Simulation summary

Compound; Symmetry; System; Method; Volume [Å³ per atom]; experimental value
ordered Mg0.5Zn0.5Se; P3m1, #156; -1.6% biaxial strain in the (0001) plane; vdW-DF-cx; 25; -
ordered Si0.125Ge0.875; P-43m, #215; -; DFT-PBEsol; 23; -
cubic perovskite CaNbO3; Pm-3m, #221; -; DFT-PBE; 13; -
Ag3CuIn8; C222; -1.5% biaxial strain in the (001) plane; PET-MAD-S 1.6 (machine-learned potential); 21; -
Bi2LuAlO6; P4/mmm; -; MACE-MPA-0 (machine-learned potential); 13; -
ordered Cd0.5Zn0.5S; R-3m, #166; -; PET-OMat-S (machine-learned potential); 19; -
purple plague (gold dialuminide); -; at 12 GPa; MS2; 17; AuAl2 (Fm-3m) at ambient pressure: volume 18.00 Å³/atom (diffraction)
B2 AlCo; Pm-3m; -; DFT-PBE; 12; -
Fe2PtPd; P4/mmm; -2% biaxial strain in the (100) plane; MACE-MPA-0 (machine-learned potential); 14; -
ordered Ga1.5Al0.5O3; R-3, #148; -; MACE-MPA-0 (machine-learned potential); 10; -
anatase hafnium dioxide; I4_1/amd, #141; -; PET-OMat-S+D3(BJ) (machine-learned potential); 14; HfO2 (P21/c): volume 11.53 Å³/atom (diffraction)
InAlO3; P6_3/mmc, #194; +0.5% uniaxial strain along [0001]; DFT-PBEsol; 11; -